Simulation summary

| Crystal | Space group | System | Functional | Remark | Result | measured |
|---|---|---|---|---|---|---|
| RbLaS2 | No. 166 | - | TASK | - | electron band mass 0.79 m0 | - |
| Na$_{8}$SO$_{3}$ | Pm-3m, no. 221 | - | PET-OMAD-S (machine-learned potential) | - | incompressibility 41 GPa | - |
| dolomite-type MgCdC2O6 | R-3 | - | PET-OMAD-S (machine-learned potential) | - | G$_{Hill}$ 47.88 GPa; polycrystalline Young's modulus (Hill) 124.9 GPa; highest Gamma-point phonon wavenumber of the calculated cell 1404 1/cm; mixing energy relative to CdCO$_{3}$ and MgCO$_{3}$ in the R-3c structure -5.454 meV atom⁻¹; VRH Poisson's ratio 0.304; longitudinal wave velocity of the polycrystalline aggregate 6.413 km s⁻¹ | - |
| PbSb2O6 | P-31m | at 3 GPa | HSE06 | - | calculated band gap 3.07 eV | PbSb2O6 (P-31m) at ambient pressure: band gap 3.54 eV (powder, UV-vis diffuse reflectance) |
| zinc-blende BeS | F-43m | +1% uniaxial strain along [110] | rSCAN | - | E$_{strain}$ 0.716 meV atom⁻¹; uniaxial stress (tension positive) 1.716 GPa | - |
| B2 MgY | Pm-3m, no. 221 | - | TPSS | - | calculated band gap 0.00 eV | - |
| sphalerite-type cadmium selenide | - | -1.6% uniaxial strain along [001] | PW91 | - | harmonic average of the effective mass of holes over crystal directions 0.131 m0; E$_{strain}$ 0.631 meV atom⁻¹; uniaxial stress (tension positive) -0.372 GPa | unstrained CdSe (P63mc): hole mass 0.6 m_e (density-of-states) |
| rock-salt calcium telluride | - | at 1.5 GPa | HSE06@PBE | - | calculated minimum direct band gap 3.498 eV | - |
| WSi$_{2}$Ru | Fm-3m, no. 225 | - | PET-OMAD-S (machine-learned potential) | - | longitudinal wave velocity of the polycrystalline aggregate 5.554 km s⁻¹; polycrystalline shear wave velocity 2.507 km s⁻¹; Debye temperature from elastic wave velocities 356.3 K | - |
| fluorite cadmium fluoride | Fm-3m, no. 225 | +2.4% biaxial strain in the (001) plane | PET-OMAD-S (machine-learned potential) | - | mean atomic volume 13.4 Å³/atom | unstrained CdF2 (Fm-3m): volume 13.03 Å³/atom (diffraction) |
| Hf2CN | P-6m2 | - | PBEsol | - | mean atomic volume 11.9 Å³/atom | - |
| ordered Mg$_{0.5}$Zn$_{0.5}$Se | R-3m, no. 166 | - | PET-MAD-S 1.6 (machine-learned potential) | without LO-TO splitting | top zone-centre optical mode 276 1/cm | - |
| cubic perovskite lithium barium fluoride | - | +2% uniaxial strain along [001] | WC | - | mean atomic volume 12.7 Å³/atom | - |
| ordered ZnSe$_{0.5}$Te$_{0.5}$ | P-4m2, no. 115 | -1.2% biaxial strain in the (001) plane | PBEsol on HSE06 bands + SOC | - | electron mobility averaged over all directions at 300 K 866.8 cm²/Vs; average in-plane electron mobility at 300 K (strain plane) 845.6 cm²/Vs; electron mobility μ$_{e}$ normal to the strain plane at 300 K 909.0 cm²/Vs; p-type carrier mobility at 300 K (orientational average) 204.4 cm²/Vs; ⟨μ$_{h}$⟩ in the strained plane (300 K) 240.3 cm²/Vs; out-of-plane hole mobility at 300 K (normal to the strain plane) 132.5 cm²/Vs | - |
| fcc palladium | - | - | PBE | doubtful | electronic DOS in a window of about ±0.4 eV centered on the Fermi energy 1.667 states/eV per atom | - |
| wurtzite aluminum nitride | - | at 6 GPa | PBEsol | - | calculated minimum direct band gap 4.346 eV | AlN (2H wurtzite, P63mc) at ambient pressure: band gap 6.3 eV (direct) |
| PbBrCl (lead bromochloride) | P4/nmm, no. 129 | - | LDA | - | electron band mass 0.45 m0 | - |
| ScAl2N3 | P3m1 | +3% uniaxial strain along [0001] | PBEsol | - | calculated minimum direct band gap 2.996 eV | - |
| YScGaN3 | P3m1 | -2.25% biaxial strain in the (0001) plane | PBEsol0 | - | calculated band gap 2.39 eV | - |
| rhombohedral sodium azide | - | started as R-3m | WC | - | harmonic average of the effective mass of holes over crystal directions 2.279 m0 | - |
| GaRu$_{2}$Ta$_{3}$ | P4/mmm, no. 123 | - | PBEsol | without LO-TO splitting | top zone-centre optical mode 216 1/cm | - |
| Al$_{3}$Sr$_{2}$BaGe$_{3}$H$_{3}$ | R3, no. 146 | - | PBEsol | doubtful: the k-points may have missed a band edge, or a crossing of bands | calculated band gap 0.66 eV | - |
| TaO (tantalum monoxide) | Pm-3m, no. 221 | - | LDA | - | calculated band gap 0.00 eV | - |
| zinc-blende cadmium telluride | F-43m, no. 216 | - | r2SCAN | - | lattice parameter a 6.558 Å; ρ$_{calc}$ 5.652 g/cm3; average nearest-neighbor distance ⟨d$_{NN}$⟩ 2.840 Å; minimum first-shell distance around Te 2.840 Å; longest Te bond length in the first coordination shell 2.840 Å | a = 6.482 Å (zincblende, 298 K), density 5.86 g/cm³ (cubic) |
| CaH2 | Fm-3m | - | revTPSS | - | heat of formation -0.65 eV atom⁻¹ | CaH2 (Pnma): formation enthalpy -186.2 kJ/mol (298 K) |
| rock-salt CaSe | Fm-3m | at 4 GPa | PBEsol | - | incompressibility 68 GPa | CaSe (Fm-3m) at ambient pressure: bulk modulus 51 GPa |
| CuCl (copper(I) chloride) | F-43m, no. 216 | on the lattice of CuBr | GW (G0W0@PBE) | - | calculated band gap 1.33 eV | unstrained CuCl (zincblende, F-43m): band gap 3.4 eV |
| rock-salt TiC | Fm-3m | - | GFN1-xTB (tight binding) | - | mean atomic volume 9.8 Å³/atom | volume 10.13 Å³/atom (diffraction) |
| PtRb$_{2}$C$_{2}$ | P-3m1, no. 164 | - | PET-OMAD-S (machine-learned potential) | - | lattice thermal conductivity at 300 K, averaged over x, y and z 5.721 W/m·K; phonon thermal conductivity perpendicular to the c-axis at 300 K 1.328 W/m·K; lattice contribution to the c-axis thermal conductivity at 300 K 14.51 W/m·K; average lattice thermal conductivity of the isotopically pure crystal at 300 K 5.777 W/m·K | - |
| zircon-type hafnium silicate | - | at 6 GPa | PBEsol | without LO-TO splitting | top zone-centre optical mode 1047 1/cm | HfSiO4 (I41/amd) at ambient pressure: highest zone-centre phonon 1022 cm⁻¹ (powder, Raman spectroscopy) |
| MgZnO2 | R-3m | +1.6% uniaxial strain along [1-100], other dimensions held | PBEsol | - | average nearest-neighbor distance ⟨d$_{NN}$⟩ 2.118 Å; minimum first-shell distance around O 2.110 Å; longest O bond length in the first coordination shell 2.163 Å | - |
| Ti | P6/mmm | - | PBEsol | - | ρ$_{ph}$(300 K) in the ab plane 51.07 μΩ-cm; c-axis ρ$_{e}$-ph at 300 K 50.26 μΩ-cm; total EPC strength λ 0.470; electronic mean free path ℓ at 300 K 3.213 nm | Ti (P63/mmc): resistivity 45.35 μΩ cm (single crystal, in the basal plane, 273 K), electron–phonon coupling constant 0.38 (empirical, from tunnelling, Tc and specific heat); Ti (hexagonal, P63/mmc): resistivity 48 μΩ cm (single crystal, along c, 298 K) |